Simulation summary

Q: What does optB88-vdW give for HfSnS₂Te₂ (space group P3m1) (remark: without LO-TO splitting)?
A: The ω_max(Γ) is 280 1/cm.

Q: What does DFT (PBEsol) give for PtPdAgIn (space group Pmmm) (remark: without LO-TO splitting)?
A: The ω_max(Γ) is 193 1/cm.

Task: estimate the DFT (PBEsol) result for LaSb2O4Cl (space group P4/mmm).
Answer: minimum optical phonon frequency ω_min at the Γ point (imaginary modes negative) 60.44 1/cm, orientationally averaged electronic relative permittivity ε_r,∞ 6.529 and static refractive index n(0) averaged over directions 2.555

Task: estimate the PET-MAD-S 1.6+D3(BJ) (machine-learned potential) result for In₃GaSe₃S (space group Cm) (under 6 GPa).
Answer: mean atomic volume 23.9 Å^3/atom

Q: What does SevenNet-0 (machine-learned potential) give for BiCu₂Sn₄ (space group R3̄m)?
A: The minimum optical phonon frequency ω_min at the Γ point (imaginary modes negative) is 29.48 1/cm.

Task: estimate the PET-OMat-S (machine-learned potential) result for CaIrSn (space group P4/nmm) (+3% isotropic strain within the (001) plane).
Answer: minimum optical phonon frequency ω_min at the Γ point (imaginary modes negative) 70.34 1/cm

Q: What does PET-OMAD-S (machine-learned potential) give for Sc₂SiS (space group R3̄m)?
A: The mean atomic volume is 18.4 Å^3/atom.

Measurements on unstrained Ge (4-layer polytype, P63/mmc) find a = 3.99, c = 13.107 Å (powder X-ray diffraction refinement). Measurements on unstrained Ge (fcc, Fd-3m) find a density of 5.32 g/cm³ (293 K).
Task: estimate the HSE06 hybrid DFT result for 4H-Ge (space group P6₃/mmc) (-2.4% [112̄0] uniaxial strain).
Answer: lattice parameter a 4.006 Å, cell length c 13.20 Å, D_calc 5.343 g/cm^3, average distance from each atom to its closest neighbor 2.437 Å, smallest first-neighbour distance of germanium 2.437 Å and d_max from Ge to its first coordination shell 2.474 Å

Task: estimate the r2SCAN+D3(BJ) result for CdInSbS (space group Cm).
Answer: calculated electronic band gap 0.00 eV

Q: What does DFT (PBEsol) give for In₄P₃As (space group P3m1) (+1.6% [0001] uniaxial strain)?
A: The minimum optical phonon frequency ω_min at the Γ point (imaginary modes negative) is 38.41 1/cm.

Q: What does rVV10 give for TaWS₃Se (space group P3m1) (remark: without LO-TO splitting)?
A: The ω_max(Γ) is 395 1/cm.

Task: estimate the DFT (PBEsol) result for ZrPdAuZn (space group F4̄3m).
Answer: ΔE_f -0.56 eV per atom

Task: estimate the r2SCAN+D3(BJ) result for SnPtS2Te2 (space group P2/m) (-1.2% uniaxial strain along [100]).
Answer: calculated electronic band gap 0.24 eV

Q: What does HLE17 give for HfS2Cl2 (space group P-1)?
A: The hole conductivity effective mass (directional harmonic mean) is 3.630 m0.

Q: What does PBEsol+D3(BJ) give for Ba2ZnPb (space group Fm-3m) (remark: without LO-TO splitting)?
A: The ω_max(Γ) is 106 1/cm.

Q: What does r2SCAN meta-GGA give for MgHgSn₂As₄ (space group I4̄)?
A: The maximum phonon frequency at Γ (simulation cell) is 287.3 1/cm and the energy relative to the composition-weighted average of HgSnAs₂ and MgSnAs₂ in their I4̄2d forms is 2.591 meV atom⁻¹.

Q: What does r2SCAN meta-GGA give for Hf₄CF₃ (space group Pm3̄m)?
A: The electronic DOS in a window of about ±0.2 eV centered on the Fermi energy is 0.515 states/eV per atom.

Task: estimate the r2SCAN meta-GGA result for Ca₂SnGeS₄ (space group P2/m).
Answer: mean atomic volume 23.1 Å^3/atom

Q: What does DFT (PBEsol) give for Ca₃NbN₃ (space group Cmcm)?
A: The average electron effective mass is 0.73 m0.

Q: What does PET-OMat-S (machine-learned potential) give for CuCo₅ (space group P6̄2m)?
A: The bulk modulus B_0 is 178 GPa.

Q: What does DFT (PBEsol) give for Ni₂Cu₃Al₃ (space group P6̄2m)?
A: The electronic DOS in a window of about ±0.2 eV centered on the Fermi energy is 0.301 states/eV per atom, the modulus of rigidity (Hill average) is 73.35 GPa, the polycrystalline Young's modulus (Hill) is 189.6 GPa, the C11 is 248.7 GPa, the C12 is 110.8 GPa and the C13 is 106.2 GPa.

Q: What does DFT (PBEsol) give for BaYZnAg3 (space group Cc)?
A: The mean atomic volume is 24.0 Å^3/atom.

Task: estimate the MGGAC result for Ru₂GaAl (space group Fm3̄m) (with the lattice vectors of Co₂GaAl).
Answer: electronic DOS in a window of about ±0.2 eV centered on the Fermi energy 0.634 states/eV per atom and mean Fermi speed 6.079 10⁵ m/s

Task: estimate the WC result for FeSc₃N (space group Pm3̄m) (remark: doubtful: it includes the strain energy of another functional's geometry).
Answer: ΔE_f -0.80 eV per atom